Simulation summary

C10H24N2NiO6 (space group C2), at 2 GPa / r²SCAN+rVV10 / lattice parameter a: 9.313 Å / unit-cell edge length b: 5.904 Å / c-axis lattice parameter: 12.52 Å / volumetric mass density: 1.675 g/cm^3 / avg. NN distance rNN: 1.111 Å / d_min(Ni–first shell): 2.025 Å; vs lab value: C10H24N2NiO6 (C2): a = 9.85, b = 6.428, c = 13.097 Å (single crystal, 150 K, single-crystal X-ray diffraction, on the paper's own axes)
rhombohedral chromium(III) selenide, -3% biaxial strain parallel to (0001) / PBEsol / lattice parameter a: 6.052 Å / c-axis lattice parameter: 17.67 Å / volumetric mass density: 6.062 g/cm^3 / avg. NN distance rNN: 2.461 Å / d_min(Se–first shell): 2.456 Å / first-shell Se bond distance (max.): 2.534 Å; vs lab value: unstrained Cr2Se3 (M (monoclinic, I2/m), C2/m): density = 5.8 g/cm³; unstrained Cr2Se3 (R-3): a = 6.25, c = 17.28 Å (diffraction)
HfTi3P2 (space group I4mm) / r2SCAN / lattice parameter a: 3.622 Å / c-axis lattice parameter: 14.07 Å / volumetric mass density: 6.907 g/cm^3 / avg. NN distance rNN: 2.597 Å
Ba2PtNi3 (space group R-3m) / r2SCAN / lattice parameter a: 5.450 Å / c-axis lattice parameter: 13.11 Å / volumetric mass density: 9.541 g/cm^3 / avg. NN distance rNN: 2.842 Å / d_min(Ba–first shell): 3.143 Å / first-shell Ba bond distance (max.): 3.324 Å
GeAs4STe6 (space group P-3m1), +1% biaxial strain in the (0001) plane / r²SCAN+rVV10 / lattice parameter a: 4.053 Å / c-axis lattice parameter: 22.80 Å / volumetric mass density: 5.990 g/cm^3 / avg. NN distance rNN: 2.837 Å / d_min(Te–first shell): 2.821 Å / first-shell Te bond distance (max.): 2.997 Å
MgCdGe2O4 (space group Pmm2) / HSE06 / lattice parameter a: 3.232 Å / unit-cell edge length b: 7.994 Å / c-axis lattice parameter: 4.620 Å / volumetric mass density: 4.813 g/cm^3 / avg. NN distance rNN: 1.961 Å
ZrIn2Se3 (space group No. 11) / r²SCAN+rVV10 / lattice parameter a: 8.135 Å / unit-cell edge length b: 3.862 Å / c-axis lattice parameter: 10.47 Å / volumetric mass density: 5.685 g/cm^3 / avg. NN distance rNN: 2.775 Å / conventional-cell β: 97.77 °
Cu2EuBaSe2F2 (space group No. 99) / PBEsol / lattice parameter a: 4.064 Å / c-axis lattice parameter: 8.837 Å / volumetric mass density: 6.967 g/cm^3 / avg. NN distance rNN: 2.495 Å
SnLa4PTe2 (space group No. 10) / PBEsol / lattice parameter a: 7.717 Å / unit-cell edge length b: 4.448 Å / c-axis lattice parameter: 7.803 Å / volumetric mass density: 6.308 g/cm^3 / avg. NN distance rNN: 3.097 Å / conventional-cell β: 109.3 °
MgPb4SSe4 (space group I4/m) / HSE06 / lattice parameter a: 9.453 Å / c-axis lattice parameter: 6.091 Å / volumetric mass density: 7.329 g/cm^3 / avg. NN distance rNN: 2.820 Å / d_min(S–first shell): 2.901 Å / first-shell S bond distance (max.): 3.045 Å
Au2PdF5 (space group No. 12), +2% uniaxial strain parallel to [100] / r²SCAN+D3(BJ) / lattice parameter a: 6.720 Å / c-axis lattice parameter: 4.184 Å / volumetric mass density: 8.077 g/cm^3 / avg. NN distance rNN: 2.047 Å / mean transverse normal strain: -0.753 %
ZnLi2SiS2Te2 (space group No. 5) / PBEsol / lattice parameter a: 12.99 Å / unit-cell edge length b: 5.645 Å / c-axis lattice parameter: 5.417 Å / volumetric mass density: 3.861 g/cm^3 / avg. NN distance rNN: 2.333 Å / conventional-cell β: 112.5 °